DFT results

Compound & Symmetry & Case & Theory & Remark & Result & measured \\
\hline
Tl$_{2}$Ga$_{3}$P$_{3}$S$_{3}$ & Pm & - & PET-OMAD-S+D3(BJ) (machine-learned potential) & - & isotropic shear modulus μ (Hill approximation) 19.10 GPa; aggregate Young's modulus Y (VRH) 50.41 GPa; Poisson's ratio (Voigt–Reuss–Hill average) 0.319; longitudinal wave velocity of the polycrystalline aggregate 3.633 km s⁻¹; v$_{t}$ (polycrystal) 1.872 km s⁻¹; Debye temperature derived from elastic moduli 221.6 K & - \\
K$_{6}$F$_{4}$BrCl & C2/m & - & r2SCAN+D3(BJ) & - & electron effective mass m* 0.50 mₑ & - \\
CoS & P63/mmc & on the lattice of TaS & DFT-r2SCAN & - & avg. NN distance r$_{NN}$ 2.514 Å; average of the 6 shortest interatomic distances from the Co site 2.514 Å & - \\
Nb & Im-3m & -1% biaxial strain in the (001) plane & SG4 & - & V/N 17.3 Å³/atom & unstrained Nb (Im-3m): volume = 18.56 Å³/atom (diffraction) \\
Nb$_{3}$Mo$_{2}$WB$_{6}$ & C2 & - & DFT-r2SCAN & - & V/N 10.8 Å³/atom & - \\
Ba$_{3}$Al$_{2}$MoO$_{9}$ & P$\bar{3}$m1 & at a pressure of 6 GPa & DFT-HSE06 & - & lowest ω$_{opt}$(Γ) (< 0 if imaginary) 114.9 cm⁻¹ & - \\
RbBeCl$_{3}$ & Cmc2$_{1}$ & +1.6% uniaxial deformation along [001] & DFT (LDA) & - & calculated VBM–CBM gap 4.81 eV & - \\
InMnVH$_{6}$ & P312 & - & DFT (LDA) & doubtful & V/N 9.5 Å³/atom & - \\
ZrTiHf2O8 & C222 & - & DFT-r2SCAN & - & E$_{f}$ -3.62 eV/atom & - \\
BaNi$_{2}$SbAs & I4mm & - & PET-OMat-S (machine-learned potential) & - & lowest ω$_{opt}$(Γ) (< 0 if imaginary) -52.89 cm⁻¹ & - \\
SrHgSi & P6$_{3}$/mmc & - & HSE12s & without LO-TO splitting & highest phonon wavenumber at q = 0 (without LO–TO splitting) 262 cm⁻¹ & - \\
V6Sn2O & Fm-3m & - & DFT-HSE06 & - & near-Fermi-level density of states (DOS, window half-width ≈ 0.2 eV) 0.965 states/eV per atom & - \\
Rb$_{2}$ZnGeTe$_{4}$ & I$\bar{4}$2m & - & DFT-HSE06 & - & V/N 35.2 Å³/atom & - \\
AlSnS2 & R-3m & - & DFT-PBEsol & - & K$_{0}$ 70 GPa & - \\
alpha-TeO$_{2}$ & P4$_{1}$2$_{1}$2 & - & WC & - & calculated VBM–CBM gap 2.83 eV & optical gap = 3.75 eV (α) \\
Mg$_{5}$ZnO$_{6}$ & P$\bar{6}$m2 & - & DFT-HSE06 & - & a-axis lattice constant 3.482 Å; lattice parameter c 12.64 Å; density 3.540 g/cm³; avg. NN distance r$_{NN}$ 2.010 Å & - \\
AlB2-type VB2 & P6/mmm & -1.5% uniaxial strain along [0001] & DFT-HSE06 & - & lowest ω$_{opt}$(Γ) (< 0 if imaginary) 503.5 cm⁻¹ & - \\
cubic TiS2 & Fd-3m & - & r2SCANh & - & calculated smallest valence-to-conduction band gap at the same k-point 0.284 eV & - \\
RbGeP & R3m & - & DFT-PBEsol & without LO-TO splitting & highest phonon wavenumber at q = 0 (without LO–TO splitting) 346 cm⁻¹ & - \\
Ti$_{2}$GeN & P6$_{3}$/mmc & - & r2SCAN+rVV10 & - & V/N 12.7 Å³/atom & - \\
In3SbSe2 & I4/mmm & +1.6% uniaxial strain along [110] & DFT-HSE06 & - & calculated VBM–CBM gap 0.00 eV & - \\
PdIr$_{7}$Si$_{4}$ & I$\bar{4}$2m & - & DFT-HSE06 & - & E$_{f}$ -0.65 eV/atom & - \\
ordered PbHf$_{0.5}$Ti$_{0.5}$O$_{3}$ & Cm & - & LDA+U & - & V/N 13.8 Å³/atom & - \\
CdHgZnTe$_{3}$ & Pmm2 & - & PET-OMat-S (machine-learned potential) & - & V/N 34.1 Å³/atom & - \\